First-principles data

Formula; Space group; System; Method; Remark; Result; experiment
Ti2V13W12; I4/mmm; close pair; TM; doubtful: it includes the strain energy of another functional's geometry; pairwise interaction energy ΔE_int (positive = repulsive) -0.037 eV; -
tetragonal Nb14ZnSn; P4/mmm, No. 123; -; r2SCAN+D3(BJ)-ATM; -; electronic DOS in a window of about ±0.4 eV centered on the Fermi energy 1.001 states/eV per atom; -
tetragonal lanthanum vanadate; I4_1/a, No. 88; neutral O_i defect, periodic cell with 48 atoms; DFT-PBEsol; -; "computed maximum bandgap in the neighbourhood of the Fermi energy 2.703 eV; computed gap between the highest occupied and lowest unoccupied levels 2.703 eV"; LaVO4 (P21/c): optical gap 3.4 eV (roughly, from a Tauc plot that assumes an indirect gap, at room temperature, by diffuse reflectance, on a polycrystal)
L12 TaCo3; Pm-3m, No. 221; Si_Co defect, 1/24 substitution; DFT-r2SCAN; -; substitutional energy -0.98 eV; -
rhombohedral manganese carbodiimide; R-3m, No. 166; As_N defect, 1/16 substitution; DFT-r2SCAN; -; substitutional energy 3.42 eV; -
hexagonal Zr6AlGaP; P-6, No. 174; -; PET-OMat-S (machine-learned potential); -; compression modulus 112 GPa; -
(010) monoclinic La3Ni4Ga2 surface; C2/m, No. 12; slab thickness = 6.3 Å; DFT (LDA); doubtful: it includes the strain energy of another functional's geometry; surface energy 1.50 J/m²; -
(001) monoclinic Na2Cu2ZrS4 surface; C2/m, No. 12; slab thickness = 6.5 Å; DFT-PBEsol; -; surface energy 0.33 J/m²; -
(010) orthorhombic VCoGe surface; Pnma, No. 62; slab thickness = 5.5 Å; DFT-PBEsol; -; magnetization M 0.25 μ_B/atom; -
(110) tetragonal RuCuAl3 surface; I4mm, No. 107; slab thickness = 6.6 Å; DFT-r2SCAN; -; "average distance from each atom to its closest neighbor 2.541 Å; film thickness measured between the outermost atomic centers 4.612 Å; minimum interatomic distance 2.463 Å"; -
orthorhombic phosphorus pentabromide; Pbcm, No. 57; -; MS0; doubtful: it includes the strain energy of another functional's geometry; enthalpy of formation -0.41 eV/atom; formation enthalpy -66 kcal/mol (298 K)
olivine cobalt(III) phosphate; -; Ir_Co defect, 1/8 substitution; DFT-r2SCAN; not the ground state; substitutional energy 1.60 eV; -
AlB2-type TiB2; P6/mmm; Nb substituting for Ti, 12.5% Nb; DFT-PBEsol; -; electronic DOS in a window of about ±0.4 eV centered on the Fermi energy 0.172 states/eV per atom; -
tetragonal CrPt; P4/mmm, No. 123; neutral V_Cr defect, periodic cell with 32 atoms; DFT-r2SCAN; "not the ground state; doubtful"; "electronic DOS in a window of about ±0.4 eV centered on the Fermi energy 0.697 states/eV per atom; spin polarisation of the electronic states near the Fermi level 25.87 %; net magnetic moment of the simulation cell (spin only) 13.32 μ_B; largest atomic spin magnetic moment 3.075 μ_B"; -
monoclinic Ca2HfPbO6; P2_1/c, No. 14; -; HISS; -; computed E_g 4.79 eV; -
tetragonal Fe3Pt; I4/mmm, No. 139; -; DFT-HSE06; -; computed E_g 0.00 eV; -